Mo in Im-3m
functional: LDA
average volume per atom: 15 Å^3/atom
measured: volume 15.58 Å³/atom (diffraction)

Li2SrGa2 in #139
functional: PBEsol
average volume per atom: 21 Å^3/atom

monoclinic CoSb2 in P21/c, +1% uniaxial strain along [100]
functional: PBE
cell parameter a: 6.596 angstrom
b-axis lattice constant: 6.401 angstrom
c lattice constant: 6.575 angstrom
ρ_calc: 8.165 g/cm^3
mean nearest-neighbour (NN) spacing: 2.541 angstrom
shortest bond length from Co to its first coordination sphere: 2.516 angstrom
measured: CoSb2 (P21/c): a = 6.508, b = 6.388, c = 6.543 Å (powder, on the paper's own axes); unstrained CoSb2 (P21/c): density 8.34 g/cm³ (300 K)

In6PAs2Sb3 in #156
functional: PBEsol
Hill-averaged shear modulus GH: 23.53 GPa
E_VRH: 60.89 GPa
elastic stiffness c11: 85.07 GPa
elastic stiffness c12: 32.72 GPa
elastic stiffness c13: 28.44 GPa
elastic stiffness c33: 93.05 GPa

HfZrC2 in #166
functional: revPBE
DOS within ~0.2 eV of EF: 0.147 states/eV per atom

CdZn3Te4 in #115
functional: PBEsol
computed band gap: 1.0 eV

TaNbO5 in I4mm
functional: HSE06@PBE
computed smallest valence-to-conduction band gap at the same k-point: 3.168 eV

Mn2CoNi in #47
functional: LDA
net magnetic moment μ: 0.0 μB per atom

TiSi3C4 in #156
functional: LDA
bulk modulus K: 211 GPa

TiW3N2 in #44
functional: PBEsol
DOS within ~0.2 eV of EF: 0.363 states/eV per atom

Hg2Zn5S6Te in #160, under biaxial strain of +1% in the (0001) plane
functional: SevenNet-l3i5 (machine-learned potential)
average volume per atom: 24 Å^3/atom

SrLi9Co2 in P6/mmm
functional: MACE-MPA-0 (machine-learned potential)
remark: without LO-TO splitting
ω_max(Γ): 336 cm^-1